Calculated properties

Compound; Space group; Case; measured; Functional; Remark; Result
Tl2As2SnS6; P-3; +1.2% biaxial strain in the (0001) plane; -; GLLB-SC; -; CBM effective mass 0.40 m_e
Sr2HfZrO6; P4/mmm; -; -; MACE-MPA-0 (machine-learned potential); -; E_f -3.4 eV per atom
cubic BaTiO3; Pm-3m; -4.5% biaxial strain in the (001) plane, other dimensions held; -; DFT-PBE; doubtful; hole eff. mass (directional harmonic avg.) 1.108 m_e
GeSi5N8; Pm; +1.6% uniaxial strain parallel to [100]; -; DFT-PBE; -; "cell parameter a 7.841 angstrom; b-axis lattice constant 2.950 angstrom; lattice constant c 7.734 angstrom; crystallographic density Dx 3.498 g/cc; mean nearest-neighbour (NN) spacing 1.753 angstrom; smallest first-neighbour distance of silicon 1.725 angstrom"
zincblende boron monophosphide; F-43m; -; BP (F-43m): smallest direct gap = 4.25 eV (film, photo- and electroreflectance); GW (G0W0@PBE); -; theoretical direct band gap 4.331 eV
InBAsSb; R3m; -; -; DFT-PBE; -; theoretical energy gap 0.0 eV
caesium-I; -; biaxial ε∥ = -1.5%, (111) plane; -; DFT-PBEsol; -; "DOS within ~0.2 eV of EF 1.265 states/eV per atom; mean carrier speed at the Fermi energy 5.328 10⁵ m/s; strain energy per atom 0.398 meV/atom; direction-averaged in-plane stress σip (positive for tension) -0.050 GPa"
BiSbSe3; -; sheet; -; HSE06@PBE; doubtful; electron affinity 4.8 eV
CdPTe3; C2/m; -; -; r2SCAN+D3(BJ); doubtful: it includes the strain energy of another functional's geometry; E_f -0.1 eV per atom
LiSbS2; P-3m1; -; -; DFT-PBEsol; without LO-TO splitting; highest phonon wavenumber at q = 0 (without LO–TO splitting) 324 cm-1
SnSi4C5; P3m1; -; -; optB88-vdW; doubtful: it includes the strain energy of another functional's geometry; E_f 0.0 eV per atom
In2Al5BN8; P3m1; -; -; DFT-PBE; -; CBM effective mass 0.29 m_e